Calculated properties

RbAu₃PBr (space group P3m1); DFT (PBEsol); volume 28 Å³/atom
In2NSb (space group P-4m2); MACE-MPA-0 (machine-learned potential) (remark: doubtful: it relaxed to a cell whose proportions differ from the given one's by over 8%); volume 24 Å³/atom
GaAlSe₃ (space group Cc); DFT (PBE); volume 26 Å³/atom
TaNbMo₂As₄ (space group P-1), 2/2 SL; PET-MAD-S 1.6 (machine-learned potential); volume 17 Å³/atom
ordered Sn₀.₇₅Si₀.₂₅ (space group P-4m2); GFN1-xTB (tight binding); volume 31 Å³/atom
TaNbS₂Te₂ (space group P3m1); r2SCAN+D3(BJ); volume 23 Å³/atom
HgZnSeTe (space group P3m1); Stillinger-Weber (force field); volume 28 Å³/atom
WRu₂Co (space group P-6m2); DFT-LDA; volume 13 Å³/atom
Ag₂InSn (space group P2/m), 3/3 SL; PET-OMat-S (machine-learned potential); volume 22 Å³/atom
gallium antimonide-I; DFT (PBE); volume 30 Å³/atom
KLaSb (space group Imm2); MACE-MPA-0 (machine-learned potential); volume 36 Å³/atom
BaSrTi2O6 (space group Pmm2), 1 + 1 superlattice; rigid-ion Morse (force field) (remark: doubtful); volume 12 Å³/atom
K2TlInO2Se2 (space group Pmm2), 2 + 2 superlattice; PBE+D3; volume 27 Å³/atom
HfZrSe₂Te₂ (space group C2/m), 2/2 SL; PBE+D3(BJ); volume 27 Å³/atom
TaRuRhCo (space group Pmmm); SevenNet-0 (machine-learned potential); volume 14 Å³/atom
NbWSSe₃ (space group Pmm2); GFN1-xTB (tight binding); volume 18 Å³/atom
germanium carbide (GeC) (space group P-6m2); rev-vdW-DF2; volume 16 Å³/atom
Pb3CdSe2S2 (space group R-3m), 4 + 4 superlattice; DFT (PBEsol); volume 25 Å³/atom
2H delafossite AuAlO₂; DFT (PBE); volume 11 Å³/atom
TaNbAsP (space group Imm2), 3/3 SL; RPBE; volume 17 Å³/atom
fcc platinum; DFT (PBEsol); volume 15 Å³/atom; vs lab value: volume 15.09 Å³/atom (diffraction)
TaWMo₂As₄ (space group Pmm2); DFT (PBE); volume 17 Å³/atom
Re₆GaIr (space group P4/mmm), 1/1 SL; r2SCAN meta-GGA; volume 15 Å³/atom
PdTeSe (space group P3m1); DFT (PBEsol); volume 21 Å³/atom
rubidium tin bromide (RbSnBr₃) (space group Pm-3m); PET-OMAD-S (machine-learned potential); volume 38 Å³/atom
Sn₂GeSiO₈ (space group I-4); MACE-MPA-0 (machine-learned potential); volume 10 Å³/atom
Zr₂CSe MAX phase (space group P6₃/mmc); DFT-LDA; volume 16 Å³/atom
fcc aluminum; DFT (PBEsol); volume 16 Å³/atom; vs lab value: volume 16.60 Å³/atom (diffraction)
TaNbW₂Ge₂Si₆ (space group Pm), 1/1 SL; r2SCAN meta-GGA; volume 14 Å³/atom
ZnPbHg₂S₂Te₂ (space group P3m1), 2/2 SL; r2SCAN meta-GGA; volume 31 Å³/atom
wurtzite aluminum arsenide; DFT (PBEsol) (remark: doubtful); volume 23 Å³/atom; vs lab value: AlAs (F-43m): volume 22.67 Å³/atom (diffraction)
Hf₂Zr₂CN₃ (space group Cm), 4/4 SL; r2SCAN meta-GGA; volume 12 Å³/atom